FeTaTe$_{3}$ (P2$_{1}$/m, no. 11), spin-restricted
functional: rev-vdW-DF2
average volume per atom: 25 Å^3/atom
lab value: FeTaTe3 (P21): volume = 25.28 Å³/atom (diffraction)

Sc$_{3}$Si (Pm-3m, no. 221)
functional: PET-MAD-S 1.6 (machine-learned potential)
average volume per atom: 20 Å^3/atom

Sc$_{4}$CoCu$_{2}$Ga (R-3m, no. 166), (10-10)-plane biaxial strain: -2.4%
functional: HSE06
average volume per atom: 17 Å^3/atom

TiFeCoIn (F-43m, no. 216)
functional: PET-OMat-S (machine-learned potential)
lowest zone-centre optic mode frequency (negative when imaginary): 218.0 cm^-1